According to r2SCAN+rVV10, the Ca5P3 (110) surface (No. 62) has a surface energy of 0.90 J/m².
According to r²SCAN, VMoCoAgZnSi (No. 1) has a net magnetic moment of 0.01 μB per atom.
At the r2SCAN+rVV10 level, RbAuIn2 (Cmcm) shows a volume of 29.6 Å³ per atom.
According to r²SCAN, YNiHfN3 (C2/m) has a formation energy of -1.37 eV per atom.
According to PBEsol+DMFT at 600 K, paramagnetic, Mn2N3 (No. 164) (double counting: following, bands: pbesol, kelvin: 600) has a paramagnet's gap by DMFT of 0.0 eV, a mass enhancement by DMFT of 1.30, an electronic heat capacity coefficient γ by DMFT, per formula unit of 8.3 mJ/(mol K²), a paramagnet's largest lasting local moment along one axis by DMFT of 0.30 μB and a largest instantaneous local moment along one axis by DMFT of 1.94 μB.
At the r²SCAN level, CaAl3P3 (No. 160) shows a formation energy of -0.83 eV per atom.
According to r2SCAN+rVV10, Sc5Zr2S8 (No. 139) has a shear modulus of 60 GPa and a Young's modulus of 151 GPa.
According to r²SCAN, AlBO3 (Cc) has a bulk modulus of 235 GPa. In the lab, AlBO3 (R-3c) shows a bulk modulus of 207.2 GPa (synchrotron powder XRD in a diamond anvil cell at room temperature).
According to r2SCAN+rVV10, LaNbSe4 (No. 13) has a net magnetic moment of 0.00 μB per atom.
According to r²SCAN, Sr5Sn2Ge (No. 46) has a net magnetic moment of 0.00 μB per atom.
At the r²SCAN level, Y2Ti3Ni (No. 166) (remark: the magnetic order is undecided) shows a largest atomic moment of 0.36 μB, a magnetisation of 0.19 T, a size of the spin polarisation at Fermi level of 7 % and a lead of parallel spins over the best other order of -3 meV per magnetic atom.
According to r²SCAN, YFeScCrN4 (No. 36) has a density of 5.51 g/cm³, an energy above competing phases of 120 meV/atom and a cohesive energy of 5.61 eV/atom.
According to r2SCAN+rVV10, CrTi3Se6S2 (No. 12) (element: Mg) has a capacity on filling it with Mg of 71 mAh/g.
According to r²SCAN, Ca2CuSn2As (No. 160) has a volume of 25.1 Å³ per atom.
According to r2SCAN+U, BaNi2HfO6 (No. 8) has a volume of 12.3 Å³ per atom.
At the r²SCAN level, Ta12W12Os5Au3 (No. 204) shows a net magnetic moment of 0.00 μB per atom.
At the r²SCAN level, Cu3GeO5 (No. 51) shows a net magnetic moment of 0.00 μB per atom.
At the r2SCAN+U level, Ti2OsO6 (No. 31) shows a bulk modulus of 247 GPa.
According to GGA-PBEsol, the (110) surface of half-Heusler TiIrAs (F-43m) has a surface energy of 1.98 J/m².
According to r2SCAN+rVV10, ScAlSe3 (No. 36) has a calculated least direct gap of 1.84 eV.
At the HSE06 fit to orders, Monte Carlo level, Fe9F31 (No. 1) (transition: Curie) shows a Curie temperature by the fit to orders in HSE06 of 365 K.
According to r2SCAN+rVV10, RhZn3Sb3 (Pm) has a calculated band gap of 0.00 eV.
At the r2SCAN+rVV10 level, AlZr2Se6 (C2/m) shows a formation energy of -1.30 eV per atom.
According to r2SCAN+rVV10, Pb3Cu3(PO4)4 (No. 15) has a bulk modulus of 73 GPa.